compound, symmetry, case, measured, theory, result
MnAlSi, "P4/nmm, #129", transition: Curie, -, PBE force theorem, Curie–Weiss temperature from the magnetic force theorem 708 K; width of the magnon spectrum from force-theorem calculations 401 meV; spin-wave stiffness constant (magnetic force theorem) 265 meV Å²
NaYThS4, "I2_12_12_1, #24", spin-unpolarized, -, r2SCAN, volume 21.7 Å³/atom
Gd2WO6, "Ccce, #68", -, -, r²SCAN+rVV10, largest atomic magnetic moment 6.84 Bohr magnetons; μ0M 0.00 T; energy of the lowest non-ferromagnetic order relative to the ferromagnetic state -4 meV per magnetic atom
Co3ZnAl2, "P-3m1, #164", -, -, r2SCAN, E_f -0.32 eV atom⁻¹
LiNi2Sn, "Pm-3m, #221", -, -, r2SCAN, crystallographic density Dx 7.53 g cm⁻³; formation energy with respect to competing phases 210 meV atom⁻¹; E_coh 3.57 eV atom⁻¹; density of states at the Fermi level 0.59 per eV per atom
Gd3MgRu2, "P4/mmm, #123", -, -, r2SCAN, volume 23.1 Å³/atom
Ni6SnS2, "I4mm, #107", -, "Ni6SnS2 (butianite, tetragonal, I4/mmm): density = 7.353 g/cm³ (X-ray density)", r2SCAN, crystallographic density Dx 7.56 g cm⁻³; formation energy with respect to competing phases 41 meV atom⁻¹; E_coh 4.38 eV atom⁻¹; density of states at the Fermi level 0.59 per eV per atom
SnBi2, "P-3m1, #164", -, -, r2SCAN, crystallographic density Dx 7.82 g cm⁻³; formation energy with respect to competing phases 37 meV atom⁻¹; E_coh 2.57 eV atom⁻¹; density of states at the Fermi level 0.09 per eV per atom
BNO4, "P3_121, #152", -, -, HSE06, E_f -0.55 eV atom⁻¹
LiPbAlF6, "P6_322, #182", -, -, r2SCAN, net spin moment 0.00 Bohr magnetons per atom
CuBr, "P-43n, #218", -, CuBr (F-43m): volume = 23.09 Å³/atom (diffraction), r²SCAN+D4, volume 20.5 Å³/atom
LuCuFeO4, "Cm, #8", -, -, r²SCAN+U, net spin moment 0.00 Bohr magnetons per atom